Formula	Symmetry	System	Theory	Remark	Result	experimental value
fcc columbium	-	-	DFT-LDA	-	mean Fermi velocity ⟨vF⟩ 5.247 10⁵ m/s	-
Cu4 Nb5 Si4	I4/m	-	MACE-MPA-0 (machine-learned potential)	-	V/N 14.4 Å³/atom	volume 14.38 Å³/atom (diffraction)
TaS2	Pnnm	on the lattice of RuS2	GGA-PBE	-	density of states N(E) averaged over approximately EF ± 0.2 eV 0.713 states/eV per atom	-
Au1 Fe1 Se2	Amm2	-	RPBE	-	net magnetization 0.80 μB per atom	-
TiSiO4 (titanium orthosilicate)	Cmmm	lattice parameters set to SnSiO4 values	GGA-PBEsol	-	direction-averaged hole mass mh (harmonic mean) 1.675 mₑ	-
CuAlGeSe4	I-4	+2% biaxial strain in the (100) plane, other dimensions held	GLLB-SC	-	calculated band gap Eg 1.81 eV	unstrained CuAlGeSe4 (tetragonal): band gap 2.25 eV
LiTaO3 (lithium metatantalate)	Pnma	-	r2SCAN+rVV10	doubtful: it includes the strain energy of another functional's geometry	formation energy per atom -2.90 eV/atom	LiTaO3 (rhombohedral, R3c): formation enthalpy -1416 kJ/mol (powder, 298 K, oxide melt solution calorimetry with thermochemical cycle)
Al1 Ga1 In4 N6	Cm	uniaxial strain ∥ [100]: -1.2%	GGA-PBEsol	-	calculated band gap Eg 0.58 eV	-
Co1 Ni6 Pt7	C2/m	under uniaxial strain of +1.5% in the [001] direction, other dimensions fixed	DFT-LDA	-	density of states N(E) averaged over approximately EF ± 0.4 eV 1.519 states/eV per atom; spin polarisation near the Fermi level -27.91 %; largest single-site spin moment (m_max) 1.802 μ_B; energy relative to the unstrained structure 3.148 meV atom⁻¹; uniaxial stress (+ tensile, − compressive) 5.633 GPa	-
Li1 Mg2 Pd1	Fm-3m	-	r2SCAN meta-GGA	-	density of states N(E) averaged over approximately EF ± 0.2 eV 0.375 states/eV per atom; mean Fermi velocity ⟨vF⟩ 8.874 10⁵ m/s	-
Ge1 Si3	P3m1	biaxial ε∥ = +2.4%, (0001) plane	GGA-PBE	-	V/N 22.1 Å³/atom	-
Co1 Cu1 Nb2	P4/mmm	-	MACE-MPA-0 (machine-learned potential)	-	V/N 14.8 Å³/atom	-